Calculated properties

[DFT (PBEsol)] Bi2S3 (R-3c), (0001) surface, 12.4 Å film: surface formation energy = 0.38 J/m2
[DFT-LDA] YCu2AlGa (Fmm2): density of electronic states g(E) within roughly 0.4 eV on either side of the Fermi level = 0.487 states/eV per atom
[DFT (PBEsol)] Mo2Ru5 (R-3m): C33 = 592.8 GPa, C44 = 134.3 GPa, Voigt-Reuss-Hill Poisson ratio ν_VRH = 0.290, speed of sound (longitudinal, polycrystalline) = 6.613 km s⁻¹, S-wave velocity of the polycrystalline material = 3.597 km s⁻¹, Debye temperature (elastic) = 496.3 K
[DFT-LDA] Sn3PbSSeTe2 (I4mm) (remark: doubtful: it includes the strain energy of another functional's geometry): mixing enthalpy with respect to P4mm Pb4SSeTe2 and P4mm Sn4SSeTe2 = 2.636 meV/atom
[rev-vdW-DF2] Co2Si-type Pd2Sn, W_Sn center, 1/8 substitution: density of electronic states g(E) within roughly 0.4 eV on either side of the Fermi level = 0.494 states/eV per atom
[mBEEF] Zr2Pd9Al (P4/mmm), Ta substituting for Zr, 1 in 4: density of electronic states g(E) within roughly 0.4 eV on either side of the Fermi level = 0.174 states/eV per atom
[DFT (PBEsol)] Sc3FeC4 (Immm): atomic volume = 10.8 A^3/atom; vs measured: volume = 11.16 Å³/atom (293 K, diffraction)
[DFT (PBEsol)] SbAs3Ag4Se8 (R-3m): atomic volume = 21.1 A^3/atom
[HSE03] CoAuAgSn2 (P3m1), (11-20) surface, film thickness 6.5 Å: theoretical bandgap = 0.00 eV
[SevenNet-l3i5 (machine-learned potential)] Al5As3Se3 (Pm), V_Al^{0} center (next to 4 As), 33-atom host supercell, chemical potentials taken from the elemental phases: formation enthalpy = 2.33 eV
[mBEEF] GaAl3N3As (P3m1), V_As^{0} center, 32-atom host supercell, chemical potentials taken from the elemental phases (remark: doubtful: it includes the strain energy of another functional's geometry): formation enthalpy = -0.35 eV
[N12] Mn3Ga2Al2 (C2/m), (100) surface, film thickness 4.0 Å: work function Φ = 4.10 eV